{"compound": "DyCo₂Ni", "space_group": "R-3m, No. 166", "method": "GGA-PBE", "volume [Å³/atom]": 14}
{"compound": "ordered HfTa₀.₅Nb₀.₅C₂", "space_group": "C2/m, No. 12", "system": "biaxial ε∥ = +3%, (001) plane", "method": "r²SCAN", "volume [Å³/atom]": 12}
{"compound": "ScInGa₂O₆", "space_group": "P-3m1, No. 164", "method": "GGA-PBEsol", "volume [Å³/atom]": 11}
{"compound": "CdSnO₂", "space_group": "P4/nmm, No. 129", "system": "at p = 2 GPa", "method": "rev-vdW-DF2", "volume [Å³/atom]": 16}
{"compound": "GeSe₂", "space_group": "P4₂/nmc, No. 137", "method": "PBE+D3(BJ)", "volume [Å³/atom]": 25}
{"compound": "SrAuMnAs₂", "space_group": "I-4m2, No. 119", "method": "GGA-PBEsol", "volume [Å³/atom]": 21}
{"compound": "CdO", "space_group": "Fm-3m", "system": "at 16 GPa", "method": "GGA-PBE", "volume [Å³/atom]": 12, "experiment": "CdO (Fm-3m) at ambient pressure: volume = 12.95 Å³/atom (diffraction)"}
{"compound": "ordered Si₀.₅Sn₀.₅", "space_group": "R-3m, No. 166", "method": "r²SCAN", "volume [Å³/atom]": 27}
{"compound": "ordered Ge₀.₂₅Si₀.₇₅C", "space_group": "R3m, No. 160", "system": "at p = 15 GPa", "method": "GGA-PBEsol", "volume [Å³/atom]": 10}
{"compound": "Sr₂ScTaO₆", "space_group": "P4/mmm, No. 123", "method": "GGA-PBEsol", "volume [Å³/atom]": 13}
{"compound": "alpha-FeF₃", "method": "PBEsol+U", "volume [Å³/atom]": 12, "experiment": "volume = 12.98 Å³/atom (diffraction)"}
{"compound": "ZnSnO₃", "space_group": "P2/c, No. 13", "method": "GGA-PBE", "volume [Å³/atom]": 12}
{"compound": "TaSiC₂", "space_group": "P3m1, No. 156", "method": "MACE-MPA-0 (machine-learned potential)", "volume [Å³/atom]": 13}
{"compound": "InNaO", "space_group": "P4/mmm", "method": "LDA", "volume [Å³/atom]": 16}
{"compound": "Sn3Si7", "space_group": "R3m", "system": "+1.5% biaxial strain in the (0001) plane", "method": "MACE-MPA-0 (machine-learned potential)", "volume [Å³/atom]": 25}
{"compound": "2H-Ge", "system": "+3% strain applied along the [11-20] axis", "method": "RPBE", "volume [Å³/atom]": 25, "experiment": "unstrained Ge (Fd-3m): volume = 22.63 Å³/atom (298 K, diffraction)"}